DFT results

niobium silicide (Nb5Si) [Cmmm, orthorhombic] was studied in PET-OMat-S (machine-learned potential), where its volume equals 17.5 Å3/atom. Within r2SCAN+rVV10, ordered GaP0.5Sb0.5 [R3m, rhombohedral] (-2.4% isotropic strain within the (0001) plane) is found to have a volume of 23.3 Å3/atom. Ga4InAgTe3SSe4 [Cm, monoclinic] was studied in DFT (r2SCAN), where its volume equals 27.8 Å3/atom. the Ir-Pt-Cu-Al compound IrPtCuAl [Pmmm, orthorhombic] was studied in optB88-vdW, where its volume equals 13.9 Å3/atom. ordered Cs0.5Na0.5MgSb0.25As0.75 [I4mm, tetragonal] (-1.2% isotropic strain within the (001) plane) was studied in PET-OMAD-S (machine-learned potential), where its volume equals 29.5 Å3/atom. GeO [P213] was studied in WC, where its volume equals 14.1 Å3/atom. Within BLYP, Zn2Al3 [R-3m] is found to have a volume of 16.8 Å3/atom. Within MACE-MPA-0 (machine-learned potential), ordered PbGe0.5Sn0.5 [Pmm2, orthorhombic] is found to have a volume of 35.8 Å3/atom. FeBaSO6 [P312, trigonal] was studied in DFT (r2SCAN), where its volume equals 12.5 Å3/atom. barium gold germanide (BaAuGe2) [R-3m, rhombohedral] was studied in PET-OMat-S (machine-learned potential), where its volume equals 25.6 Å3/atom. Within OFR2, rutile tin dioxide (+1.5% isotropic strain within the (100) plane) is found to have a volume of 12.3 Å3/atom. Experiment gives unstrained SnO2 (P42/mnm) a volume of 11.92 Å³/atom (diffraction). the Y-Ni-Al compound Y3NiAl5 [P-62m, hexagonal] was studied in DFT (r2SCAN), where its volume equals 20.0 Å3/atom. magnesium indium aluminum oxide (MgInAlO4) [R3m, rhombohedral] (ε_[0001] = +3%, uniaxial) was studied in DFT (PBEsol), where its volume equals 11.3 Å3/atom. Within DFT-LDA, magnesium strontium sulfide (Mg2SrS3) [P-3m1, trigonal] is found to have a volume of 19.7 Å3/atom. CdRb2F2Cl2 [I4/mmm, tetragonal] (under 3 GPa pressure) was studied in hybrid DFT (HSE06), where its volume equals 22.3 Å3/atom. Within DFT (r2SCAN), NbNi4Ga [P-1] is found to have a volume of 12.2 Å3/atom. Within DFT-LDA, SrOBr [C2/m] (at 6 GPa) is found to have a volume of 18.6 Å3/atom. Sc6TeS12 [R-3, rhombohedral] was studied in SOGGA, where its volume equals 20.0 Å3/atom. ordered Ba0.75Sr0.25C2 [C2, monoclinic] was studied in DFT-LDA, where its volume equals 21.0 Å3/atom. Within DFT (PBEsol), gamma'-molybdenum monocarbide [P6_3/mmc, hexagonal] (under 8 GPa pressure) is found to have a volume of 10.0 Å3/atom. GeTi3O8 [P2/m, monoclinic] was studied in DFT (r2SCAN), where its volume equals 10.2 Å3/atom. Within vdW-DF3-opt2, hexagonal zinc sulfide is found to have a volume of 19.6 Å3/atom. Experimentally, ZnS (P63mc) has a volume of 19.81 Å³/atom (diffraction). Within MACE-MPA-0 (machine-learned potential), the V-Mn-In compound VMnIn [I4mm, tetragonal] is found to have a volume of 15.2 Å3/atom. In2GaAsBi2 [I-4m2] was studied in DFT (PBEsol), where its volume equals 32.5 Å3/atom. ordered Hf0.5Ti1.5Zn [P4mm, tetragonal] was studied in r2SCAN+SOC, where its volume equals 16.9 Å3/atom. LaNiC2 [Amm2] was studied in DFT-LDA, where its volume equals 13.2 Å3/atom. rubidium sodium yttrium chloride (RbNa2YCl6) [R3, rhombohedral] was studied in DFT (PBEsol), where its volume equals 28.6 Å3/atom. Within SG4, the Ta-Nb-Co-Cu compound TaNbCo3Cu [R3m, rhombohedral] (+3% isotropic strain within the (0001) plane) is found to have a volume of 13.0 Å3/atom. Ag2TeF6 [R-3, rhombohedral] was studied in rVV10, where its volume equals 15.4 Å3/atom. scandium copper aluminum germanide (Sc3CuAl3Ge2) [P-62m, hexagonal] was studied in PET-OMAD-S (machine-learned potential), where its volume equals 16.9 Å3/atom. indium gallium aluminum nitride (In3GaAl2N6) [P3m1, trigonal] was studied in optPBE-vdW, where its volume equals 13.6 Å3/atom. cinnabar-type mercury selenide (+1.5% isotropic strain within the (11-20) plane) was studied in HSE06+D3(BJ), where its volume equals 25.4 Å3/atom. When unstrained HgSe (F-43m) is measured, the volume is 28.15 Å³/atom (diffraction).